1. CaZn2P2 (P-3m1), +2% biaxial strain in the (0001) plane: PBEsol+D3(BJ) hole mass (harmonic mean over directions) 0.243 m_e, energy relative to the unstrained cell 7.833 meV/atom, mean in-plane stress, positive in tension 3.627 GPa
2. rutile TiO2 (P42/mnm): GW (G₀W₀@PBE) calculated band gap 3.10 eV; vs lab value: band gap = 3.0 eV (rutile, bulk)
3. nickel monotelluride, two-dimensional (2D) nanosheet, +3.6% biaxial strain in its plane: PW91+SOC density of states within about 0.2 eV of the Fermi level 0.934 states/eV per atom
4. Ti-Ru-Ir-Al compound TiRuIrAl (No. 99), +1% uniaxial strain along [110]: DFT-PBE volume 14.3 Å³/atom
5. rock-salt SrO (Fm-3m): PBE+D3 calculated band gap 3.37 eV; vs lab value: band gap = 5.8 eV
6. ordered Ge<sub>0.75</sub>Si<sub>0.25</sub> (No. 8), +1.5% biaxial strain in the (001) plane: Tersoff (force field) energy relative to the unstrained cell 5.029 meV/atom, mean in-plane stress, positive in tension 2.407 GPa
7. TlGaSSe, two-dimensional (2D) nanosheet: DFT-PBE mean distance to the nearest neighbour 2.567 Å, height between the outermost atoms 5.089 Å, lattice constant a 3.918 Å, mean distance from the Tl site to its 4 nearest neighbours 2.619 Å
8. aluminum orthoniobate (No. 51): DFT-PBE volume 13.4 Å³/atom
9. Al4AsSb2P (Pm): DFT-PBE volume 26.0 Å³/atom
10. ordered AlP<sub>0.6</sub>As<sub>0.4</sub> (No. 119): revPBE volume 22.4 Å³/atom
11. 4H-SnS2 (P63mc): r2SCAN+D3(BJ) volume 23.0 Å³/atom
12. TiPtSe<sub>2</sub>Te<sub>2</sub> (No. 156), +1.5% biaxial strain in the (0001) plane: DFT (LDA) (remark: doubtful: the average over energy may be far from the value at the Fermi level itself, and can even change the other way) density of states within about 0.4 eV of the Fermi level 0.424 states/eV per atom
13. ordered W<sub>0.5</sub>Mo<sub>0.5</sub>O<sub>3</sub> (No. 4): SevenNet-0 (machine-learned potential) (remark: without LO-TO splitting) top optical phonon 963 cm-1
14. NaLaZr2O6 (Cm): DFT-PBE hole mass (harmonic mean over directions) 1.429 m_e
15. Ge5SiN8 (I-4), +0.5% biaxial strain in the (001) plane: DFT-PBEsol lattice constant a 6.833 Å, lattice constant c 6.701 Å, density 5.342 g/cm³, mean distance to the nearest neighbour 1.816 Å, shortest distance from Si to its first shell of neighbours 1.763 Å, longest distance from Si to its first shell of neighbours 1.763 Å
16. Ca<sub>2</sub>CdSnCl<sub>8</sub> (calcium cadmium tin chloride) (No. 99): DFT (LDA) volume 25.6 Å³/atom
17. Li2NbBiO6 (R3), -1% uniaxial strain along [0001]: MACE-MPA-0 (machine-learned potential) volume 12.3 Å³/atom
18. W-Ru compound WRu (No. 123): DFT-PBEsol elastic Debye temperature 408.1 K
19. gallium mononitride: DFT-PBE shear modulus (Hill average) 103.6 GPa, Young's modulus (Hill average) 258.9 GPa, elastic constant C11 323.5 GPa, elastic constant C12 113.9 GPa, elastic constant C13 80.30 GPa; vs lab value: shear modulus = 123 GPa (isotropic average of measured elastic constants), Young's modulus = 308 GPa (single crystal), C11 = 390 GPa (wurtzite, single crystal, bulk), C12 = 141 GPa (wurtzite, 300 K), C13 = 106 GPa (single crystal, 300 K)
20. ordered ZrI<sub>1.5</sub>Br<sub>1.5</sub> (No. 6): PBE+D3(BJ) shortest distance from I to its first shell of neighbours 2.885 Å, longest distance from I to its first shell of neighbours 2.916 Å
21. RuCoNi<sub>2</sub>Si<sub>8</sub> (ruthenium cobalt nickel silicide) (No. 10), -3% biaxial strain in the (001) plane, other dimensions held: DFT (r2SCAN) density of states within about 0.4 eV of the Fermi level 0.210 states/eV per atom, energy relative to the unstrained cell 34.73 meV/atom, mean in-plane stress, positive in tension -14.95 GPa
22. Cr4ZrVC4 (C2/m): DFT-PBE mean distance from the Zr site to its 6 nearest neighbours 2.254 Å
23. FeSi-type ruthenium monosilicide: HSE06@PBE (remark: doubtful: the step to a band edge, which was taken from another method's bands, may not hold here) calculated band gap 0.42 eV; vs lab value: band gap = 0.26 eV (electrical transport)
24. In2Ga3AlAs6 (Cm), +0.5% biaxial strain in the (001) plane: DFT-PBEsol longest distance from In to its first shell of neighbours 2.626 Å, strain normal to the (001) plane -0.400 %
25. Hf<sub>4</sub>PtS<sub>8</sub>TeSe, two-dimensional (2D) nanosheet: HSE06@PBE calculated smallest direct gap 0.808 eV
26. In<sub>6</sub>PNAs<sub>4</sub> (No. 25), -1.2% biaxial strain in the (001) plane: DFT-PBEsol longest distance from As to its first shell of neighbours 2.650 Å, strain normal to the (001) plane 1.425 %
27. Cr2VTe4 (C2/m), -3% biaxial strain in the (001) plane: DFT-PBEsol longest distance from Cr to its first shell of neighbours 2.932 Å, strain normal to the (001) plane 1.626 %
28. MoB2 (P63/mmc), at 8 GPa: DFT-PBEsol lattice constant a 2.975 Å, lattice constant c 13.79 Å, density 7.389 g/cm³, mean distance to the nearest neighbour 1.916 Å; vs lab value: MoB2 (phase not stated) at ambient pressure: density = 7.78 g/cm³ (X-ray density)
29. Al7P3Sb4 (R3m): PW91 mean electron mass 0.16 m_e
30. 1T-platinum disulphide (No. 164): HSE06@PBE calculated band gap 0.64 eV; vs lab value: band gap = 0.95 eV
31. AlSc<sub>2</sub>Ga<sub>3</sub>N<sub>6</sub> (aluminum scandium gallium nitride) (No. 156), -1% uniaxial strain along [0001]: DFT-PBEsol mean transverse strain 0.172 %
32. Fe-Co-Ni compound FeCoNi (No. 38), +1.5% biaxial strain in the (001) plane: EAM (force field) volume 11.4 Å³/atom